Crystal; Symmetry; System; Theory; Remark; Result; experiment
4H-SiC, doped with 10^20 cm⁻³ Ga, grown at 2150 °C with anion share 1; -; -; HSE06 defect energies in mass action; -; "decimal logarithm of the hole number density per cubic centimetre 18.06; log₁₀ of the concentration of compensating charges in cm⁻³ 17.11; chemical potential excess over saturation 0.405 eV"; -
Si(SeO3)2; Pa-3; -; r2SCAN; -; formation energy per atom -1.5 eV/atom; -
CuS; F-43m; -; r2SCAN; -; formation energy per atom -0.3 eV/atom; CuS (P63/mmc): formation enthalpy -0.275 eV/atom (298 K)
BeCN2; Cmc21; -; r2SCAN+rVV10; -; "ρ_calc 2.48 g/cm3; energy above the lowest-energy combination of other phases 39 meV per atom; energy of cohesion 5.90 eV/atom"; -
LiZnTa4O12; Cmmm; -; r2SCAN; -; formation energy per atom -2.7 eV/atom; -
YCo4In; F-43m; -; PBE; -; volume 15 Å³ per atom; -
Zr4AuN2; I4/mmm; -; r2SCAN; -; volume 16 Å³ per atom; -
DyAlO3; R-3c; -; r2SCAN; -; volume 10 Å³ per atom; -
14 µm of 3C-C, doped to 2e15 cm⁻³; -; -; Quantum ESPRESSO (PBE); an upper limit; log10(J_tunnel) at V_BR -20 A/cm²; -
Mg3Ti3CdC2; R3m; -; r2SCAN; -; formation energy per atom -0.5 eV/atom; -
ZnTe doped to 10^18.3 cm⁻³ with arsenic, grown at 1000 °C in 10^−1 bar of hydrogen with the anion chemical potential a fraction 0.45 of the way from the anion-poor to the anion-rich limit, and subsequently annealed at 500 °C; -; -; HSE (33% exact exchange) defect energies in mass action; -; decimal logarithm of the hole number density per cubic centimetre 18.13; -
LuCu3S3; R-3; hydrogen interstitial; r2SCAN, against HSE06's band edges; -; "trap depth of the deepest defect level, relative to the nearest band edge 1.21 eV; depth of the donor charge transition level from the CBM 1.28 eV; interstitial hydrogen acceptor energy E_A − E_V 1.21 eV"; -
CuAlS2, doped with 10^18 cm⁻³ Mg, grown at 450 °C with anion share 1 and copper share 0.75; -; -; VASP (PBEsol with hybrid band edges); -; "decimal logarithm of the hole number density per cubic centimetre 12.68; log₁₀ of the concentration of compensating charges in cm⁻³ 17.84; chemical potential excess over saturation -0.0802 eV"; -
Cd-doped Ga30In6N36; -; -; HSE06 configuration-coordinate curves (equal parabolas), with PBE+U band edges corrected to HSE06; -; capture barrier for holes 0.0665 eV; -
AgAlTi2O6; R-3; -; r2SCAN; -; volume 11 Å³ per atom; -
CaLaGe3; Cmcm; -; r2SCAN; -; volume 24 Å³ per atom; -
OsRh6Ir4; C2/m; -; r2SCAN; -; "ρ_calc 17.10 g/cm3; energy above the lowest-energy combination of other phases 0 meV per atom; energy of cohesion 6.32 eV/atom; density of states at the Fermi level 0.91 per eV per atom"; -
Sr2Mg(BO3)2; C2/m; -; r2SCAN; -; volume 11 Å³ per atom; volume 11.35 Å³/atom (113 K, diffraction)
RuIr2Si2; P-3m1; -; r2SCAN; -; formation energy per atom -0.6 eV/atom; -
Ac4Sb3; I-43d; -; r2SCAN; -; volume 37 Å³ per atom; -
germanium-doped GaSb containing 33 mol% AlSb, with a dopant concentration of 10^19.6 cm⁻³, grown at 700 °C and anion share 0; -; -; HSE (33% exact exchange) defect energies in mass action; -; "decimal logarithm of the hole number density per cubic centimetre 19.60; log10 dopant solubility [cm^-3] 20.16; chemical potential excess over saturation -0.254 eV"; -
Ba2Cu3TaO6; P63/mcm; -; r2SCAN; -; "ρ_calc 5.76 g/cm3; energy above the lowest-energy combination of other phases 74 meV per atom; energy of cohesion 5.55 eV/atom"; -
ThN2H2; P21/c; -; r2SCAN+rVV10; -; volume 11 Å³ per atom; -
KBaCa2Sb2F; Cmcm; -; r2SCAN; -; formation energy per atom -1.8 eV/atom; -